{"compound": "tetragonal Hf₂Si", "space_group": "I4/mcm", "system": "neutral hydrogen interstitial defect (Hᵢ), calculated in a cell of 24 atoms", "method": "DFT (PBE)", "density of states within about 0.4 eV of the Fermi level [states/eV per atom]": 0.391}
{"compound": "cubic CoCuAl", "space_group": "F4̄3m", "system": "(110) face, film 5.8 angstroms in thickness", "method": "DFT (LDA)", "density of states within about 0.2 eV of the Fermi level [states/eV per atom]": 1.075, "spin polarisation near the Fermi level [%]": -62.97, "largest spin moment on one atom [μB]": 1.055}
{"compound": "tetragonal ZnIn₂Te₄", "space_group": "I4̄", "system": "neutral indium vacancy (VIn) (site 1 of 2), 35-atom cell, μi = μi(pure element)", "method": "SevenNet-l3i5 (machine-learned potential)", "defect formation energy [eV]": 1.92}
{"compound": "CuPt-ordered GaP₀.₅As₀.₅", "system": "lead substitutional on gallium (PbGa) (next to 3 As and 1 P), substituted fraction x = 1/14", "method": "DFT (PBE)", "remark": "doubtful", "net spin moment of the cell [μB]": 0.144, "largest spin moment on one atom [μB]": 0.015}
{"compound": "rhombohedral GaAlPSb", "space_group": "R3m", "system": "(112̄0) face, film 8.2 angstroms in thickness", "method": "rSCAN", "ionization energy [eV]": 5.29}
{"compound": "trigonal AuCuSn₂", "space_group": "P3̄m1", "method": "DFT (PBE)", "lattice constant a [Å]": 4.310, "lattice constant c [Å]": 5.335, "density [g/cm³]": 9.635, "mean distance to the nearest neighbour [Å]": 2.719, "shortest distance between two atoms [Å]": 2.668, "measured": "a = 4.26, c = 5.269 Å (single crystal, X-ray diffraction)"}
{"compound": "willemite-II Si₃N₄", "system": "sulfur substitutional on nitrogen (SN), substituted fraction x = 1/16", "method": "PBEsol+D3(BJ)", "remark": "doubtful: it includes the strain energy of another functional's geometry", "substitution energy [eV]": 5.03}
{"compound": "Ag2F", "space_group": "P-3m1", "system": "(10-10) surface, 12.5 Å film", "method": "DFT (LDA)", "work function [eV]": 5.35}